Computed values

Compound, Symmetry, Case, Theory, Heat of formation [eV/atom], experiment
LiFe4N4, P-43m, -, r²SCAN, -0.09, -
Ca3TiO5, R-3m, -, r²SCAN, -3.30, -
Co2GeTe5, Pnnm, -, r2SCAN+rVV10, -0.03, -
NiNb3S6, P6322, -, r²SCAN, -1.19, -
Ag4RuO5, P4/mbm, -, r²SCAN, -0.48, -
ScMgNi5, P1, -, r²SCAN, -0.30, -
Ti2RhCu2Ge2Si2, Pnma, non-spin-polarized, r²SCAN, -0.37, -
YBiHfO5, P21, non-spin-polarized, r2SCAN+rVV10, -3.08, -
PbHgO3, R-3, -, r²SCAN, -0.70, -
CoNi3B2, Fmm2, -, r²SCAN, -0.24, -
Pt3Si, Cmcm, -, r²SCAN, -0.60, "Pt3Si (phase not stated): formation enthalpy -211 kJ/mol, or -0.546 eV/atom (298 K)"
CrAgAl2, P4/nmm, -, r²SCAN, -0.10, -
ZnGa2O2, Pnnm, -, r2SCAN+rVV10, -1.24, -
AgC2Sb, C2/m, -, r2SCAN+rVV10, 0.05, -
NbBi2Sb, Pccm, -, r2SCAN+rVV10, -0.10, -
Ti2Co3RhIn2, P4/nmm, -, GGA-PBEsol, -0.38, -
Sc3N, C2/m, -, r²SCAN, -1.00, -
Pt2MnAl, I4/mmm, -, r²SCAN, -0.91, -
La2NbO5, P4mm, -, r²SCAN, -3.25, -
lithium aluminium hydride (LiAlH4), Pnc2, -, r2SCANh, -0.23, LiAlH4 (P21/c): formation enthalpy -116.3 kJ/mol (298.15 K)
ZrNbO4, P-421m, -, r²SCAN, -3.22, -
NiCo2SnO6, R-3, -, r2SCAN+U+rVV10, -1.38, -
Ta3N3SeS2, C2/m, -, B3LYP, -1.13, -
Br3F5, Cm, -, r2SCAN+rVV10, -0.78, -
SrLaCuN2, Pnma, -, r²SCAN, -0.96, -
Sc2Re, Pm, -, r²SCAN, -0.15, -
triclinic Mn4Al11, -, -, r²SCAN, -0.22, formation enthalpy -318.1 kJ/mol
MgSnBi2, P2/m, -, r2SCAN+rVV10, 0.02, -
zinc pyrovanadate (Zn2V2O7), P-1, -, r²SCAN, -2.19, -
Ni3Pt4, I4/mmm, -, r²SCAN, -0.09, -
CoInGaO4, R3m, -, r2SCAN+U, -1.84, -
NiPd6Cu7, R-3, -, r²SCAN, -0.08, -